Computed values

- CdMgZnTe3 [Cc]: PBEsol mean electronic relative permittivity 7.631, long-wavelength refractive index (mean over directions) 2.763
- ordered In0.75Ga0.25Te0.25S0.75 [Pm]: EV93 mean electronic relative permittivity 9.080, long-wavelength refractive index (mean over directions) 3.013
- tetragonal yttrium oxide fluoride, +3% [110]/[001] shear strain: HLE16 mean electronic relative permittivity 3.008, long-wavelength refractive index (mean over directions) 1.734; vs measured: unstrained YOF (tetragonal, P4/nmm): refractive index = 1.682 (at 589 nm, least principal value)
- BeZn2CdSe4 [P-42m]: AM05 mean electronic relative permittivity 7.009, long-wavelength refractive index (mean over directions) 2.647
- CaFHO [Pmn21]: PBEsol mean electronic relative permittivity 2.498, long-wavelength refractive index (mean over directions) 1.581
- ordered In0.6Al0.4N [Imm2]: PBEsol (remark: doubtful) mean electronic relative permittivity 6.853, long-wavelength refractive index (mean over directions) 2.618
- RbKPdBr3Cl [Pm]: PBEsol (remark: doubtful) mean electronic relative permittivity 3.061, long-wavelength refractive index (mean over directions) 1.750
- BaSrIn4O8 [Pm]: PBEsol mean electronic relative permittivity 4.274, long-wavelength refractive index (mean over directions) 2.067
- ordered LiMg0.5Zn0.5Sb [P-4m2]: SOGGA (remark: doubtful) mean electronic relative permittivity 12.44, long-wavelength refractive index (mean over directions) 3.527
- K2PbSe2O8 [R-3m]: r2SCAN mean electronic relative permittivity 3.079, long-wavelength refractive index (mean over directions) 1.755, birefringence (extraordinary less ordinary index) -0.100
- Cl3GeNa [R3c]: BLYP (remark: doubtful) mean electronic relative permittivity 2.796, long-wavelength refractive index (mean over directions) 1.672, birefringence (extraordinary less ordinary index) -0.028
- AsCa4F2P [Pmm2]: r2SCAN+D4 (remark: doubtful) mean electronic relative permittivity 5.656, long-wavelength refractive index (mean over directions) 2.378
- Ga2SSeTe2Zn [P1], -3% isotropic strain within the (100) plane: PBEsol (remark: doubtful) mean electronic relative permittivity 9.458, long-wavelength refractive index (mean over directions) 3.075
- CsI6K4Na [C2/m]: PBEsol mean electronic relative permittivity 3.034, long-wavelength refractive index (mean over directions) 1.742
- GeO8SrV2 [P-3]: LDA+U mean electronic relative permittivity 3.948, long-wavelength refractive index (mean over directions) 1.987, birefringence (extraordinary less ordinary index) -0.064
- BiGaO3 [Cm], at 9 GPa: LDA mean electronic relative permittivity 5.869, long-wavelength refractive index (mean over directions) 2.423
- Ga2SSeTe [Cc]: PBEsol mean electronic relative permittivity 6.859, long-wavelength refractive index (mean over directions) 2.619
- CdGa4P4Se [R3m], +1% uniaxial strain along [0001]: PBEsol (remark: doubtful) mean electronic relative permittivity 10.47, long-wavelength refractive index (mean over directions) 3.236
- calcium ferrite-type strontium scandate: PBEsol mean electronic relative permittivity 4.585, long-wavelength refractive index (mean over directions) 2.141
- F2OSeY2 [P4mm]: PBEsol (remark: doubtful) mean electronic relative permittivity 5.497, long-wavelength refractive index (mean over directions) 2.345
- CN [Pnnm]: r2SCAN+D3(BJ) mean electronic relative permittivity 5.041, long-wavelength refractive index (mean over directions) 2.245; vs measured: CN (Pbca): refractive index = 1.462 (film, at 670 nm, 100 K, two-laser interferometry)
- ordered CaSe0.125S0.125Te0.75 [Pmm2]: r2SCAN mean electronic relative permittivity 4.426, long-wavelength refractive index (mean over directions) 2.104
- BaPb3Se4 [Cmmm]: PBEsol (remark: doubtful) mean electronic relative permittivity 14.36, long-wavelength refractive index (mean over directions) 3.789
- Ge2NiPtTi2 [R3m], uniaxially strained by +2% along [0001], zero transverse strain: PBEsol (remark: doubtful) mean electronic relative permittivity 21.32, long-wavelength refractive index (mean over directions) 4.618
- Ca3AsIBr2 [P4/mmm]: PBEsol (remark: doubtful) mean electronic relative permittivity 5.619, long-wavelength refractive index (mean over directions) 2.370
- ordered Ga0.8Al0.2P0.6As0.4 [R3m], (10-10)-plane biaxial strain: +3%, cell clamped out of plane: r2SCAN (remark: doubtful) mean electronic relative permittivity 10.13, long-wavelength refractive index (mean over directions) 3.182
- In4O9Sr3 [R32]: PBEsol mean electronic relative permittivity 4.501, long-wavelength refractive index (mean over directions) 2.122, birefringence (extraordinary less ordinary index) 0.043
- AgCaGaTe3 [Cm]: HLE16 (remark: doubtful) mean electronic relative permittivity 5.834, long-wavelength refractive index (mean over directions) 2.415
- Hf3N4 (trihafnium tetranitride) [C2/m]: PBEsol (remark: doubtful) mean electronic relative permittivity 10.13, long-wavelength refractive index (mean over directions) 3.183
- MgInAlSe4 [I-4]: r2SCAN+D4 mean electronic relative permittivity 5.370, long-wavelength refractive index (mean over directions) 2.317, birefringence (extraordinary less ordinary index) 0.037
- ordered Hg0.25Mg0.75Se [Amm2]: LDA (remark: doubtful) mean electronic relative permittivity 6.311, long-wavelength refractive index (mean over directions) 2.512
- Ag2AlBSe4 [I-4]: r2SCAN mean electronic relative permittivity 7.026, long-wavelength refractive index (mean over directions) 2.651